DFT results

| Crystal | Space group | Case | Functional | Remark | Result | experimental value |
|---|---|---|---|---|---|---|
| TiTaNi5Pt | Pmm2 | - | PBEsol | - | lowest zone-centre optic mode frequency (negative when imaginary) 111.4 1/cm | - |
| Ta2Se5 | Pmmn | - | PET-MAD-S 1.6+D3(BJ) (machine-learned potential) | - | mean atomic volume 32.1 Å3/atom | - |
| CdZn2S3 | P3m1 | - | GW (G0W0@PBE) | - | calculated direct gap E_g,dir 2.424 eV | - |
| CaMgGe | P-62m | - | SOGGA11 | - | ΔE_f -0.75 eV atom⁻¹ | - |
| InGaAl10N10As2 | P1 | under uniaxial strain of +3% in the [100] direction | r2SCAN | - | mean atomic volume 12.7 Å3/atom | - |
| CBr3F3Si | C2/m | in the unit cell of CCl3F3Si | HSE06+D3 | - | average nearest-neighbor distance 1.729 Å; average first-shell bond length around the Br site 2.169 Å | - |
| V4WC4P | R-3m | - | PBEsol+DMFT | - | calculated VBM–CBM gap 0.00 eV | - |
| AlB2 | P6/mmm | +2% uniaxial strain along [1-100] | r2SCAN | - | mean density of states in a window of roughly ±0.2 eV centred on E_F 0.116 states/eV per atom; E_strain 6.026 meV/atom; uniaxial stress σ (positive in tension) 11.11 GPa | - |
| Bi8Te3 | R-3m | under 2 GPa pressure | PET-OMAD-S (machine-learned potential) | - | mean atomic volume 32.3 Å3/atom | - |
| InAl5N6 | P3m1 | under biaxial strain of -1% in the (0001) plane | r2SCAN | - | calculated direct gap E_g,dir 1.757 eV | - |
| MgZrIrRh | P-42m | - | HSEsol+SOC | - | calculated VBM–CBM gap 0.00 eV | - |
| Sn4S4SeTe3 | P3m1 | under biaxial strain of +2% in the (0001) plane | HSE06+D3(BJ) | - | calculated VBM–CBM gap 0.00 eV | - |
| ordered Fe3Si0.5Ge0.5 | P4/mmm | in the ferromagnetic phase | PBEsol | - | mean atomic volume 10.9 Å3/atom | - |
| MnCu4Al5 | P4/mmm | in the unit cell of MnCu4Zn5 | LDA | doubtful | spin polarisation of the electronic states near the Fermi level -21.23 % | - |
| Cu2ZnSnS4 | Pmn21 | at 12 GPa | PBEsol | - | mean atomic volume 17.3 Å3/atom | Cu2ZnSnS4 (I-4) at ambient pressure: volume 20.02 Å³/atom (293 K, diffraction) |
| Sr2CuInO3S | P4/nmm | - | PBEsol | - | median ħω of optical transitions 6.024 eV; harmonic average of the effective mass of holes over crystal directions 0.889 m₀ | - |